Computed values

PBE+U run on EuCoSn3 (space group Cmmm) finished: cell length a = 4.602 angstrom, cell length b = 23.92 angstrom, cell parameter along the c axis = 4.602 angstrom
PBE run on CdZnSe2 (space group R3m) finished: cell length a = 4.211 angstrom, cell parameter along the c axis = 20.80 angstrom, crystallographic density D_x = 5.234 g/cc, mean nearest-neighbor separation = 2.534 angstrom, minimum pair distance r_min around Cd sites = 2.642 angstrom
PBEsol run on Pb4SnTe5 (space group C2/m), +0.5% biaxial strain in the (100) plane finished: cell length a = 14.98 angstrom, cell length b = 4.556 angstrom, cell parameter along the c axis = 11.16 angstrom, crystallographic density D_x = 7.944 g/cc, mean nearest-neighbor separation = 3.190 angstrom, d_min(Sn–first shell) = 3.162 angstrom
PBE+D3(BJ) run on HfSn3Se8 (space group P-3m1), -2.4% biaxial strain in the (0001) plane finished: cell length a = 7.454 angstrom, cell parameter along the c axis = 6.167 angstrom, crystallographic density D_x = 6.527 g/cc, mean nearest-neighbor separation = 2.680 angstrom, d_min(Sn–first shell) = 2.689 angstrom, longest Sn–X distance (X = first-shell neighbor) = 2.722 angstrom
PBE run on GeSiO4 (space group Cc) finished: cell length a = 9.963 angstrom, cell parameter along the c axis = 9.880 angstrom, crystallographic density D_x = 2.397 g/cc, angle between the a and c axes of the conventional cell = 117.5 °
PBE+D3(BJ) run on SbTaAs2Cl2 (space group P3m1), at 4 GPa finished: cell length a = 3.391 angstrom, cell parameter along the c axis = 12.47 angstrom, crystallographic density D_x = 7.000 g/cc, mean nearest-neighbor separation = 2.663 angstrom
r2SCAN run on Ga6AlP2As5 (space group R3m), -2% uniaxial strain along [0001] finished: cell length a = 3.980 angstrom, cell parameter along the c axis = 66.60 angstrom, crystallographic density D_x = 4.809 g/cc, mean nearest-neighbor separation = 2.397 angstrom, d_min(As–first shell) = 2.422 angstrom, longest As–X distance (X = first-shell neighbor) = 2.433 angstrom
PBE+D3(BJ) run on VPtSe4 (space group C2/m), -0.8% biaxial strain in the (100) plane finished: cell length a = 12.44 angstrom, cell length b = 3.526 angstrom, cell parameter along the c axis = 6.248 angstrom, crystallographic density D_x = 7.847 g/cc, mean nearest-neighbor separation = 2.504 angstrom, d_min(V–first shell) = 2.500 angstrom
PBEsol run on GeSi7 (space group R3m), +1.5% uniaxial strain along [0001] finished: cell length a = 3.853 angstrom, cell parameter along the c axis = 38.37 angstrom, crystallographic density D_x = 2.719 g/cc, mean nearest-neighbor separation = 2.367 angstrom, d_min(Si–first shell) = 2.363 angstrom, longest Si–X distance (X = first-shell neighbor) = 2.422 angstrom
PBEsol run on olivine LMP, -3% uniaxial strain along [001] (remark: not the ground state) finished: cell length a = 10.49 angstrom, cell length b = 6.110 angstrom, cell parameter along the c axis = 4.578 angstrom, crystallographic density D_x = 3.552 g/cc, mean nearest-neighbor separation = 1.703 angstrom, d_min(O–first shell) = 1.529 angstrom [observed: LiMnPO4 (Pnma): a = 10.419, b = 6.088, c = 4.73 Å (150 K, four-circle X-ray diffraction, on the paper's own axes); unstrained LiMnPO4 (lithiophilite, Pnma): density = 3.34 g/cm³ (printed as specific gravity)]
PBE run on tetragonal rutile stannic oxide finished: cell length a = 4.829 angstrom, cell parameter along the c axis = 3.239 angstrom, crystallographic density D_x = 6.627 g/cc, mean nearest-neighbor separation = 2.090 angstrom [observed: a = 4.72, c = 3.18 Å (powder, room-temperature XRD), density = 7 g/cm³ (288 to 298 K)]
PBE run on CsCrP2Se7 (space group C2), at 0.5 GPa finished: cell length a = 9.194 angstrom, cell length b = 10.20 angstrom, cell parameter along the c axis = 7.171 angstrom, crystallographic density D_x = 3.985 g/cc, mean nearest-neighbor separation = 2.384 angstrom, d_min(P–first shell) = 2.204 angstrom
rev-vdW-DF2 run on PbZnBiCl (space group P-6m2) finished: cell length a = 3.518 angstrom, cell parameter along the c axis = 20.71 angstrom, crystallographic density D_x = 7.735 g/cc, mean nearest-neighbor separation = 2.871 angstrom, d_min(Zn–first shell) = 2.332 angstrom, longest Zn–X distance (X = first-shell neighbor) = 2.450 angstrom
PBEsol run on Ag4PdCuSn2 (space group Pm), +1.5% biaxial strain in the (001) plane finished: cell length a = 5.064 angstrom, cell length b = 4.719 angstrom, cell parameter along the c axis = 5.763 angstrom, crystallographic density D_x = 10.12 g/cc, mean nearest-neighbor separation = 2.824 angstrom, d_min(Sn–first shell) = 2.831 angstrom
PBEsol run on FeSi-type ruthenium monosilicide (space group P213) finished: cell length a = 4.696 angstrom, crystallographic density D_x = 8.286 g/cc, mean nearest-neighbor separation = 2.386 angstrom, minimum pair distance r_min around Ru sites = 2.386 angstrom [observed: a = 4.701 Å (powder), density = 8.25 g/cm³ (FeSi type)]
PBE run on LiGaF4 (space group R-3m) finished: cell length a = 3.693 angstrom, cell parameter along the c axis = 16.07 angstrom, crystallographic density D_x = 4.006 g/cc, mean nearest-neighbor separation = 2.018 angstrom
PBEsol run on HfZrC2 (space group R-3m) finished: cell length a = 3.280 angstrom, cell parameter along the c axis = 16.07 angstrom, crystallographic density D_x = 9.771 g/cc, mean nearest-neighbor separation = 2.315 angstrom
PBE run on Nd2NiO4 (space group I4/mmm) (remark: not the ground state) finished: cell length a = 3.788 angstrom, cell parameter along the c axis = 12.45 angstrom, crystallographic density D_x = 7.640 g/cc, mean nearest-neighbor separation = 2.099 angstrom, d_min(Nd–first shell) = 2.283 angstrom, longest Nd–X distance (X = first-shell neighbor) = 2.726 angstrom [observed: a = 3.854, c = 12.214 Å (diffraction)]
PBEsol run on BaHfN2 (space group R3m) finished: cell length a = 3.635 angstrom, cell parameter along the c axis = 20.31 angstrom, crystallographic density D_x = 7.370 g/cc, mean nearest-neighbor separation = 2.130 angstrom, d_min(Ba–first shell) = 2.487 angstrom, longest Ba–X distance (X = first-shell neighbor) = 2.487 angstrom
PBE+D3(BJ) run on In8Te3Se3S2 (space group P3m1), -2.4% uniaxial strain along [1-100] finished: cell length a = 4.043 angstrom, cell parameter along the c axis = 33.91 angstrom, crystallographic density D_x = 5.459 g/cc, mean nearest-neighbor separation = 2.690 angstrom, d_min(S–first shell) = 2.570 angstrom, longest S–X distance (X = first-shell neighbor) = 2.592 angstrom
PBEsol run on In2Ga3Sb5 (space group I-4m2) finished: cell length a = 4.434 angstrom, cell parameter along the c axis = 31.34 angstrom, crystallographic density D_x = 5.647 g/cc, mean nearest-neighbor separation = 2.702 angstrom, d_min(Sb–first shell) = 2.664 angstrom, longest Sb–X distance (X = first-shell neighbor) = 2.793 angstrom
r2SCAN run on K2AgSbBr6 (space group Fm-3m), at 3 GPa finished: cell length a = 10.79 angstrom, crystallographic density D_x = 4.157 g/cc, mean nearest-neighbor separation = 2.908 angstrom, d_min(Ag–first shell) = 2.675 angstrom, longest Ag–X distance (X = first-shell neighbor) = 2.675 angstrom, relative change in volume ΔV/V_0 = -8.710 %
PBE run on ZrAgZnC2 (space group I-4m2), at 3 GPa finished: cell length a = 4.019 angstrom, cell parameter along the c axis = 11.50 angstrom, crystallographic density D_x = 5.159 g/cc, mean nearest-neighbor separation = 2.105 angstrom, d_min(Zn–first shell) = 2.167 angstrom, longest Zn–X distance (X = first-shell neighbor) = 2.167 angstrom
PBE run on Ag3CuCl2Br2 (space group R-3m), at 4 GPa finished: cell length a = 3.819 angstrom, cell parameter along the c axis = 38.76 angstrom, crystallographic density D_x = 6.286 g/cc, mean nearest-neighbor separation = 2.704 angstrom, d_min(Ag–first shell) = 2.754 angstrom, longest Ag–X distance (X = first-shell neighbor) = 2.827 angstrom
PBEsol run on Hg6ZnSeTe6 (space group R3m), +2% uniaxial strain along [0001] finished: cell length a = 4.500 angstrom, cell parameter along the c axis = 79.27 angstrom, crystallographic density D_x = 7.573 g/cc, mean nearest-neighbor separation = 2.768 angstrom, d_min(Zn–first shell) = 2.652 angstrom, longest Zn–X distance (X = first-shell neighbor) = 2.664 angstrom
PBEsol run on M'-type yttrium orthotantalate, -2.25% biaxial strain in the (001) plane finished: cell length a = 4.990 angstrom, cell length b = 5.300 angstrom, cell parameter along the c axis = 5.365 angstrom, crystallographic density D_x = 7.861 g/cc, mean nearest-neighbor separation = 1.967 angstrom, d_min(Ta–first shell) = 1.866 angstrom [observed: YTaO4 (M' monoclinic, P2/c): density = 7.55 g/cm³ (lightly doped phosphor); YTaO4 (P2/c): a = 5.109, c = 5.296 Å (powder, synchrotron X-ray diffraction, on the paper's own axes)]
PBEsol run on Cu2PbSnTe4 (space group I-4) finished: cell length a = 6.375 angstrom, cell parameter along the c axis = 12.54 angstrom, crystallographic density D_x = 6.278 g/cc, mean nearest-neighbor separation = 2.652 angstrom, d_min(Sn–first shell) = 2.871 angstrom, longest Sn–X distance (X = first-shell neighbor) = 2.871 angstrom
r2SCAN run on TiNbO4 (space group Pmma) finished: cell length a = 3.891 angstrom, cell length b = 6.147 angstrom, cell parameter along the c axis = 9.106 angstrom, crystallographic density D_x = 3.122 g/cc, mean nearest-neighbor separation = 1.894 angstrom, d_min(Nb–first shell) = 1.847 angstrom
r2SCAN run on W2MoN3 (space group P-6m2) finished: cell length a = 2.860 angstrom, cell parameter along the c axis = 8.668 angstrom, crystallographic density D_x = 13.67 g/cc, mean nearest-neighbor separation = 2.169 angstrom
PBEsol run on AuCuIn8 (space group C222), -1.5% biaxial strain in the (001) plane finished: cell length a = 6.099 angstrom, cell length b = 11.75 angstrom, cell parameter along the c axis = 6.378 angstrom, crystallographic density D_x = 8.565 g/cc, mean nearest-neighbor separation = 2.718 angstrom, d_min(Cu–first shell) = 2.692 angstrom
PBEsol run on WTiO4 (space group Cmmm), at 7.5 GPa finished: cell length a = 6.576 angstrom, cell length b = 6.792 angstrom, cell parameter along the c axis = 2.814 angstrom, crystallographic density D_x = 7.814 g/cc, mean nearest-neighbor separation = 1.950 angstrom, d_min(Ti–first shell) = 1.948 angstrom
PBEsol run on BaCa2F6 (space group P-3m1), P-3m1 order with 33% unlike pairs finished: cell length a = 4.035 angstrom, cell parameter along the c axis = 9.787 angstrom, crystallographic density D_x = 3.989 g/cc, mean nearest-neighbor separation = 2.354 angstrom